Ba3Sb2O (Pbam): calculated and measured properties

Volume: calculated: DFT-r2SCAN 34.24 Å³/atom; r2SCAN+rVV10 33.48 Å³/atom | expt.: 33.35 Å³/atom (293 K, diffraction)